Computed values

Crystal  Symmetry  Case  Method  Result  measured
wurtzite aluminium antimonide  -  -  LDA  C33 119.0 GPa; C44 25.25 GPa  -
2H delafossite copper(I) gallium oxide  -  -  r²SCAN  C33 516.3 GPa; C44 32.52 GPa; isotropic Poisson ratio (VRH) 0.331; polycrystalline longitudinal sound velocity 6.466 km s⁻¹; polycrystalline shear wave velocity 3.248 km s⁻¹; ΘD (elastic) 489.3 K  -
InGaPAs  R3m  -  PBE  C33 121.9 GPa; C44 30.78 GPa  -
wurtzite AlAs  P63mc  -  LAK  C33 162.4 GPa; C44 38.40 GPa  -
SiGe  P-6m2  -  PBEsol  C33 187.9 GPa; C44 43.75 GPa; isotropic Poisson ratio (VRH) 0.219; estimated Vickers hardness (empirical correlation) 8.483 GPa; polycrystalline longitudinal sound velocity 6.300 km s⁻¹; polycrystalline shear wave velocity 3.778 km s⁻¹  -
wurtzite indium monophosphide  -  -  AM05  C33 126.4 GPa; C44 26.90 GPa; isotropic Poisson ratio (VRH) 0.284; estimated Vickers hardness (empirical correlation) 4.858 GPa; polycrystalline longitudinal sound velocity 4.782 km s⁻¹; polycrystalline shear wave velocity 2.626 km s⁻¹  InP (F-43m): Poisson's ratio = 0.36, Knoop hardness = 4.51 GPa, transverse speed of sound = 3.08 km/s; InP (zincblende, F-43m): longitudinal speed of sound = 5.13 km/s (300 K)
mercury gallium sulfide (HgGa2S4)  I-4  lattice fixed to that of HgGa2Se4  PBE  C33 43.28 GPa; C44 24.62 GPa; isotropic Poisson ratio (VRH) 0.171; polycrystalline longitudinal sound velocity 3.410 km s⁻¹; polycrystalline shear wave velocity 2.148 km s⁻¹; ΘD (elastic) 234.2 K  -
Cu2InScO4  P-3m1  -  PBE  C33 332.7 GPa; C44 20.00 GPa; isotropic Poisson ratio (VRH) 0.354; polycrystalline longitudinal sound velocity 5.853 km s⁻¹; polycrystalline shear wave velocity 2.782 km s⁻¹; ΘD (elastic) 390.3 K  -
In2AlAs3  I-4m2  -  r²SCAN  C33 91.65 GPa; C44 43.34 GPa; isotropic Poisson ratio (VRH) 0.277; estimated Vickers hardness (empirical correlation) 5.048 GPa; polycrystalline longitudinal sound velocity 4.640 km s⁻¹; polycrystalline shear wave velocity 2.576 km s⁻¹  -
Ga3PAs2  I-4m2  -  LDA  C33 124.6 GPa; C44 61.57 GPa; isotropic Poisson ratio (VRH) 0.246; estimated Vickers hardness (empirical correlation) 7.352 GPa; polycrystalline longitudinal sound velocity 5.333 km s⁻¹; polycrystalline shear wave velocity 3.095 km s⁻¹  -
4H-Si  P63/mmc  -  LDA  C33 212.0 GPa; C44 54.14 GPa; isotropic Poisson ratio (VRH) 0.228; estimated Vickers hardness (empirical correlation) 9.742 GPa; polycrystalline longitudinal sound velocity 8.755 km s⁻¹; polycrystalline shear wave velocity 5.200 km s⁻¹  Si (Fd-3m): Poisson's ratio = 0.22 (polycrystal, polysilicon), microindentation hardness = 1150 kgf/mm², transverse speed of sound = 5.5 km/s; Si (cubic, Fd-3m): longitudinal speed of sound = 8.98 km/s (0 K)
CaPd5  P6/mmm  -  r2SCAN+rVV10  C33 257.4 GPa; C44 56.30 GPa; isotropic Poisson ratio (VRH) 0.314; polycrystalline longitudinal sound velocity 4.868 km s⁻¹; polycrystalline shear wave velocity 2.533 km s⁻¹; ΘD (elastic) 324.1 K  -